Computed values

| Crystal | Space group | System | Method | Heat of formation [eV per atom] | measured |
|---|---|---|---|---|---|
| Cu₂NiWO₅ | No. 129 | - | r2SCAN+U | -1.19 | - |
| Sc₅MgSi | No. 8 | - | DFT (r2SCAN) | -0.19 | - |
| MgSn₂O₅ | No. 9 | no spin | r2SCAN+U+rVV10 | -2.22 | - |
| Sr8ScAl3Ru4O24 | Pm-3m | - | DFT (r2SCAN) | -2.64 | - |
| Bi₂Sb₂Se₃ | No. 166 | - | optB86b-vdW | -0.27 | - |
| alpha-potassium nitrate | - | - | r2SCAN+rVV10 | -1.11 | formation enthalpy -494.5 kJ/mol (298.15 K, National Bureau of Standards evaluation of thermochemical measurements) |
| Cu₂MgGeSe₄ | No. 31 | - | r2SCAN+rVV10 | -0.56 | - |
| Mg₅Si | No. 189 | - | DFT (r2SCAN) | 0.08 | - |